First-principles data

crystal  space group  system  functional  remark  result  experiment
Cd₃In₂Se₆  R3, no. 146  -  G0W0 with spin-orbit coupling  -  calculated bandgap 1.84 eV  -
wolframite-type MgO₄W  -  -  r2SCAN0  -  volume 10.7 Å³/atom  volume 10.98 Å³/atom (diffraction)
C₂Mn₃  R3̄c, no. 167  interstitial Cl atom  r2SCAN  -  ΔV on adding one Cl atom 19.2 Å^3; difference in total cell magnetic moment (with minus without one interstitial Cl atom) 1.36 μ_B  -
AlTh₂  I4/mcm, no. 140  (112) slab  r2SCAN+rVV10  -  γ_surf 1.50 J m⁻²  -
ordered Hf₀.₅Ti₀.₅N  P4/mmm, no. 123  (110) slab, slab: large  r2SCAN  -  r²SCAN adsorption energy of OH -2.008 eV  -
LaO₆SbSr₂  P2₁/c, no. 14  temperature: 1600  PET-MAD corrected by r2SCAN, by heating in classical dynamics  -  transition temperature Ttr for the first symmetry change of the mean structure (MD, DFT-corrected interatomic potential) 1050 K  -
AsSSc  P4/nmm, no. 129  (110) slab  r2SCAN+rVV10  -  WF 4.51 eV  -
1T-S₂Ta  -  -  vdW-DF-cx  -  E_f -1.11 eV atom⁻¹  S2Ta (P63/mmc): formation enthalpy -354 kJ/mol, or -1.223 eV/atom (powder, Kubaschewski's thermochemical tables)
In7Ga24AsO48  Cm  -  B3LYP  -  calculated bandgap 2.57 eV  -
AgCu₂Y₂  P4/mbm, no. 127  -  r2SCAN+rVV10  -  G 16 GPa; modulus of elasticity 45 GPa  -
Ca₈Ge₇O₂₄P  P1̄, no. 2  -  r2SCANh  -  volume 10.3 Å³/atom  -
Be7Cd8SnSi16As32  I-4  -  HSE06  -  E_f -0.15 eV atom⁻¹  -
La₃NSi  Pnma, no. 62  -  r2SCAN  -  highest magnetic moment on any atom 0.07 μ_B; volume magnetization μ0M 0.06 T; magnitude of the spin polarisation P at the Fermi energy 6 %  -
C₂VZr  R3̄m, no. 166  -  r2SCAN  -  G 188 GPa; modulus of elasticity 456 GPa  -
Mg2VO4Cl  Pbcm  -  r2SCAN  -  magnetization M 0.00 μB/atom  -
Ta2CN  P4/mmm  (110) surface  r2SCAN  -  γ_surf 1.38 J m⁻²  -
C₂₄CuMg₁₆  C2, no. 5  no spin  r2SCAN  -  D_calc 2.72 g/cm^3; atomisation energy per atom 5.01 eV atom⁻¹; density of states at the Fermi level 0.148 per eV per atom  -
CuIn2PSe2  I-4m2  -  HSE06  -  magnetization M 0.00 μB/atom  -
BCNa  P6₃/mmc, no. 194  -  r2SCAN  -  calculated bandgap 1.34 eV  -
GaTeTm₂  Cmcm, no. 63  neutral Ga vacancy defect  r2SCAN  4f moments left out  vacancy-induced change in total magnetic moment 0.00 μ_B  -
MoTi₃V  P2₁/m, no. 11  -  r2SCAN  -  D_calc 5.96 g/cm^3; energy relative to competing phases 8 meV atom⁻¹; atomisation energy per atom 4.92 eV atom⁻¹; density of states at the Fermi level 0.97 per eV per atom  -
InSi3Bi  P21/m  -  r2SCAN+rVV10  -  volume 21.8 Å³/atom  -
ThTaN3  Pnma  gap: HSE06, wavelength: 589, thickness: 500  an independent-particle absorption spectrum (r2SCAN, shifted to HSE06's gap)  -  calculated absorption onset relative to the band gap 0.21 eV; real refractive index (589 nm) 4.00; birefringence value (Δn) at λ = 589 nm 0.198  -
Al₃Fe₄Si  P1̄, no. 2  (100) slab  r2SCAN  -  γ_surf 1.49 J m⁻²  -
B1 NY  -  (100) slab  r2SCAN  -  γ_surf 1.13 J m⁻²  -
CsGdMgTe3  Cmcm  -  r2SCAN  -  highest magnetic moment on any atom 7.03 μ_B; volume magnetization μ0M 0.00 T; ferromagnetic stabilization energy relative to the lowest competing magnetic order -2 meV per magnetic atom  -
Ag₂F₆Hf  P6̄2m, no. 189  -  r2SCAN  -  E_f -2.80 eV atom⁻¹  -
zinc-blende ZnSe  F-43m  interstitial Ni  r2SCAN, against HSE06's band edges  -  donor energy level below the bottom of the conduction band 1.07 eV; deepest defect transition level, from the nearer of the VBM and CBM 1.07 eV  -
AsGe₂Pd₈  C2/m, no. 12  (201) slab  RPBE  -  ΔE_O (RPBE) 1.41 eV; ΔE_C (RPBE) 3.44 eV; RPBE adsorption energy of C relative to that of O 2.026 eV  -
Er₂O₇V₂  Fd3̄m, no. 227  -  r2SCAN  -  G 101 GPa; modulus of elasticity 262 GPa  -
EuAuIn2  Cmcm  -  r2SCAN  -  compression modulus 61 GPa  -
Al₂Te₃  Cc, no. 9  -  the study of doping limits (r2SCAN+rVV10, against HSE06's band edges)  -  upper limit of the Fermi level under n-type doping, measured down from the CBM 0.26 eV; VBM-referenced Fermi energy at the hole-doping limit -0.17 eV  -